Simulation summary

Q: What does HSE06 give for aluminum tin fluoride (AlSnF₇) (Cmcm, #63)?
A: The calculated least direct gap is 5.01 eV.

Q: What does r2SCAN+rVV10 give for yttrium cobalt selenide (Y₂Co₂Se₅) (C2/m, #12)?
A: The calculated least direct gap is 1.16 eV.

Task: estimate the HSE06 result for SrCoO₂F (P2₁, #4).
Answer: calculated least direct gap 4.41 eV and density 5.24 g/cm³

Task: estimate the HSE06 result for barium gadolinium oxide (Ba₃Gd₄O₉) (R32, #155).
Answer: calculated least direct gap 4.60 eV

Task: estimate the r2SCAN result for potassium iron telluride (K₄FeTe₃) (P2₁3, #198).
Answer: calculated least direct gap 1.75 eV

Q: What does HSE06 give for Si₂N₃H (P6₃/m, #176)?
A: The calculated least direct gap is 3.67 eV.

Q: What does r2SCAN give for lanthanum yttrium copper oxide (La₂YCuO₅) (P2₁/m, #11)?
A: The calculated least direct gap is 3.10 eV.

Task: estimate the HSE06 result for SrAg₂As₂O₇ (C2, #5).
Answer: calculated least direct gap 3.50 eV

Q: What does r2SCAN give for rutile GeO2 (P42/mnm)?
A: The calculated least direct gap is 2.51 eV.
When it is measured, the band gap is 4.68 eV (rutile, 10 K, optical absorption).

Q: What does HSE06 give for In₁₃P₁₁S₃ (P3, #143)?
A: The calculated least direct gap is 1.67 eV.

Q: What does r2SCAN give for scandium gallium oxide (ScGa₃O₆) (Pna2₁, #33)?
A: The calculated least direct gap is 3.96 eV.

Task: estimate the r2SCAN result for orthorhombic ZnSnN₂ (Pna2₁, #33).
Answer: calculated least direct gap 0.53 eV

Q: What does r2SCAN give for Li₂NiMn₂AlO₈ (C2/m, #12)?
A: The calculated least direct gap is 1.08 eV.

Q: What does HSE06 give for rhombohedral BiFeO₃ (R3c, #161)?
A: The calculated least direct gap is 3.57 eV, the density is 8.28 g/cm³ and the energy above competing phases is 25 meV/atom.
In experiments on it, the density is 8.37 g/cm³.

Task: estimate the r2SCAN+rVV10 result for chromium sulfide (CrS₂) (C2/m, #12).
Answer: calculated least direct gap 0.56 eV

Task: estimate the HSE06 result for Cs₃(TeO₃)I (P3, #143).
Answer: calculated least direct gap 5.05 eV and calculated band gap with spin-orbit coupling 4.82 eV